Computed values

Calculations on Lu2Fe2P2N (C2/m) with r2SCAN meta-GGA yield a crystal density of 8.49 g cm⁻³, an E_hull (compound itself excluded from the hull) of 209 meV/atom, a cohesion energy of 5.26 eV/atom and a density of states at the Fermi level of 0.36 per eV per atom. With derived from HSE06, and from the study of doping limits (r2SCAN+rVV10, against HSE06's band edges), we obtain for ordered GeTe0.5Se0.5 (Pm) a width of the Fermi-level window between the doping limits of 0.50 eV. Calculations on palmierite-type barium orthovanadate with G0W0@r2SCAN yield a calculated G0W0 band gap of 6.16 eV. Experimentally, Ba3V2O8 (R-3m) has a band gap of 3.57 eV (powder, UV-vis diffuse reflectance). Calculations on AgMg2AlSe4 (I-42m) with r2SCAN meta-GGA yield a ΔHf of -1.1 eV/atom.